With r2SCAN+U, we obtain for ZnMnF4 (P21/c) a bulk modulus of 82 GPa.
Calculations on LiPt4CuZnAl (001) (P4/mmm) with PBEsol yield a work function of 3.6 eV.
With r2SCAN, we obtain for CuW2N3 (P-6m2) an energy of formation of -0.4 eV/atom.
With r2SCANh, we obtain for ThNiSn (F-43m) a volume of 23 Å³/atom. In the lab, it shows a volume of 23.31 Å³/atom (diffraction).
Calculations on GeSeS (Pmmn) with HSE06 yield a calculated least direct gap of 1.39 eV and a calculated band gap with spin-orbit coupling of 1.03 eV.
With HSE06, we obtain for yttrium orthoaluminate perovskite a calculated least direct gap of 7.46 eV, a density of 5.37 g/cm³ and an energy above competing phases of 7 meV/atom. In experiments on YAlO3 (Pnma), the density is 5.35 g/cm³ (orthorhombic, single crystal, undoped).
Calculations on silver tantalate (AgTaO3) (R-3c) with r2SCAN yield an electronic permittivity of 5.91, a lowest optical vibration at Γ of 52 cm⁻¹ and a highest vibration at Γ, with the longitudinal shift of 927 cm⁻¹.
With r2SCAN, we obtain for Ba3Sr3RhSb2 (P-62m) a net moment of 0.0 μB/atom.
Calculations on TiV7C8 (Fm-3m) with r2SCAN yield a shear modulus of 226 GPa and a Young's modulus of 546 GPa.
Calculations on Sr4AgTe5 (P3m1) with r2SCAN yield a shear modulus of 12.6 GPa and a Young's modulus of 33.6 GPa.
Calculations on BaIrTe3 (Pnma) with r2SCAN yield a calculated band gap of 0.0 eV.
Calculations on LiSr6La2V3O16 (C2/m) with r2SCAN+U yield a bulk modulus of 130 GPa.
Calculations on Dy4Mg7Ge6 (C2/m) with r2SCAN (remark: 4f moments left out) yield a net moment of 0.0 μB/atom.
With r2SCAN+rVV10, we obtain for Ba2Ir9Al9 (Amm2) an elongation of the equilibrium shape of 1, a flatness of the equilibrium shape of 1.43, a share of the equilibrium shape on its main form of face of 33 %, a mean surface energy of the equilibrium shape of 1.80 J/m², a formation energy of a 5 nm particle of -0.578 eV per atom and a sphericity of the equilibrium shape of 0.92.
Calculations on MnGaAl2 (112) (I4/mmm) with r2SCAN yield a surface energy of 0.9 J/m2.
Calculations on Hf2MnCo5B2 (P4/mbm) with r2SCAN (remark: the magnetic order is undecided) yield a net moment of 0.5 μB/atom.
Calculations on Pd2Cu8AgAu13 (P4mm) with r2SCAN yield a bulk modulus of 155 GPa.
Calculations on CaTbPd2P2 (10-13) (P63/mmc) with r2SCAN yield a surface energy of 1.2 J/m2.
Calculations on CrO(PO4) (P4/n) with SCAN yield a volume of 11 Å³/atom.
Calculations on Lu3HfV4O12 (P21/m) with r2SCAN (remark: the magnetic order is undecided) yield a net moment of 0.0 μB/atom.
Calculations on Sb2TeSe2 (Pnma) with r2SCAN+D4 yield a binding energy of a hydrogen-like donor of 1.6 meV, an orbital radius of a hydrogen-like donor of 84.5 Å and a static permittivity that screens a point charge of 56.9.
With the study of adsorption in HSE06 (starting from r2SCAN+rVV10's structures), we obtain for CuGaSiTe2Se2 (001) (C2) (slab: large) an adsorption energy of CO by HSE06 of -0.61 eV.
Calculations on Pd20Rh4Te15 (P1) (no spin) with r2SCAN yield an energy of formation of -0.3 eV/atom.
With r2SCAN, we obtain for K3Pd8Hg (R-3m) an energy of formation of -0.1 eV/atom.
Calculations on ScMnP (Cmcm) with r2SCAN yield a volume of 16 Å³/atom.
With r2SCAN, we obtain for CsTi4Ru10Al4As2 (I4/mmm) a net moment of 0.0 μB/atom.
With PBEsol, we obtain for Mg2TiO4 (P4122) a density of 3.55 g/cm³ and an energy above competing phases of 10 meV/atom. In experiments on it, the density is 3.52 g/cm³ (tetragonal).
With r2SCAN, we obtain for Ba2Zr3Ir7Pt2Al5 (P4mm) an energy of formation of -0.9 eV/atom.
Calculations on an interstitial fluorine atom in calcium ferrite-type magnesium aluminate (Pnma) with r2SCAN, against HSE06's band edges yield a defect's donor level, below the conduction-band bottom of 4.77 eV, a defect's acceptor level, above the valence-band top of 2.37 eV and a defect's deepest level, from the nearer band edge of 2.37 eV.
With r2SCAN, we obtain for chalcopyrite CuBS2 a density of 4.09 g/cm³, an energy above competing phases of -16 meV/atom and a cohesive energy of 4.44 eV/atom.
Calculations on Sn2(BF4)F3 (P213) with r2SCAN+rVV10 yield a volume of 17 Å³/atom. As measured, Sn2(BF4)F3 (P21/c) has a volume of 16.80 Å³/atom (diffraction).
Calculations on the (100) surface of Ba4Nd2Cu5TaO14 (P4/mbm) with r2SCAN (remark: 4f levels left out) yield an ionization energy of 4.9 eV.